First-principles data

Calculations on Ta<sub>3</sub>VB<sub>4</sub> [Pm, No. 6] with PET-OMat-S (machine-learned potential) yield a compression modulus of 277 GPa. Calculations on Pb<sub>4</sub>Sn<sub>2</sub>Ta<sub>2</sub>O<sub>13</sub> [Imm2, No. 44] with PBEsol yield a mean atomic volume of 14.2 Å3/atom. Calculations on FePtNi<sub>6</sub> [P4/mmm, No. 123] with SevenNet-l3i5 (machine-learned potential) yield an arithmetic mean of the Voigt and Reuss shear moduli of 80.98 GPa, an E<sub>VRH</sub> of 216.7 GPa, a C11 of 289.3 GPa, a C12 of 191.9 GPa, a C13 of 187.8 GPa and a C33 of 293.6 GPa. When MgTiO3 (R-3) is measured, the band gap is 3.7 eV (298 K). Calculations on geikielite (magnesium titanium trioxide) [R-3, No. 148] with PBE0 yield a calculated E<sub>g</sub>^dir of 5.920 eV. As measured, FeNi (P4/mmm) has a = 2.533, c = 3.582 Å (tetrataenite, tetraauricupride type, primitive tetragonal cell, Z=1). As measured, FeNi (tetrataenite, P4/mmm) has a density of 8.275 g/cm³ (calculated from cell). Calculations on L10 FeNi [P4/mmm] with PBEsol yield a density of 8.824 g/cm³, a mean distance to the closest neighbouring atom of 2.473 Å, a cell length a of 2.473 Å, a lattice constant c of 3.525 Å and a min. NN distance for Ni of 2.473 Å. Calculations on MgSnCSe [R3m, No. 160] (-0.8% uniaxial strain along [11-20]) with RPBE yield an energy difference ΔE with respect to the unstrained lattice of 0.289 meV atom⁻¹ and a tension-positive uniaxial stress of -0.502 GPa. With HSE06@PBE, we obtain for SnGeSi2O8 [P1] (+0.5% biaxial strain in the (001) plane) a calculated band-gap energy of 4.88 eV. Calculations on B27 titanium monosilicide (-1.5% uniaxial strain along [010]) with r2SCAN yield an electronic density of states near the Fermi level (within about 0.2 eV) of 0.288 states/eV per atom, an energy difference ΔE with respect to the unstrained lattice of 2.539 meV atom⁻¹ and a tension-positive uniaxial stress of -3.479 GPa. Calculations on Fe3PtPd4 [P4/mmm] (on the lattice of Fe3PtNi4) with PBEsol yield an electronic density of states near the Fermi level (within about 0.2 eV) of 0.865 states/eV per atom, a spin polarization near the Fermi level of -38.92 % and a max. atomic spin moment m<sub>s</sub> of 2.762 μB. With PET-MAD-S 1.6 (machine-learned potential), we obtain for ZrBeSi [P63/mmc] (-3% biaxial strain in the (11-20) plane) (remark: without LO-TO splitting) a highest optical phonon frequency at Γ of 742 cm-1. With SevenNet-l3i5+D3(BJ) (machine-learned potential), we obtain for CSiO4 [C2221] a heat of formation of -1.83 eV/atom. As measured, unstrained ZnO (P63mc) has a volume of 11.90 Å³/atom (293 K, diffraction). Calculations on zinc monoxide (ZnO) (+1.5% biaxial strain in the (0001) plane) with PET-MAD-S 1.6 (machine-learned potential) yield a mean atomic volume of 12.0 Å3/atom. With PBE+U, we obtain for Rb<sub>4</sub>V<sub>2</sub>O<sub>7</sub> [C2/m, No. 12] a heat of formation of -2.37 eV/atom. With MACE-MPA-0 (machine-learned potential), we obtain for Li<sub>2</sub>TaNbO<sub>6</sub> [Fm-3m, No. 225] a heat of formation of -2.60 eV/atom. With PET-OMAD-S (machine-learned potential), we obtain for Hf<sub>2</sub>Zr<sub>2</sub>N<sub>3</sub> [R3m, No. 160] (-2.25% biaxial strain in the (10-10) plane) a mean atomic volume of 12.8 Å3/atom. With AM05, we obtain for CoNi4Cu5 [P-6m2] (+1.5% biaxial strain in the (0001) plane) a net magnetization of 0.18 μB per atom.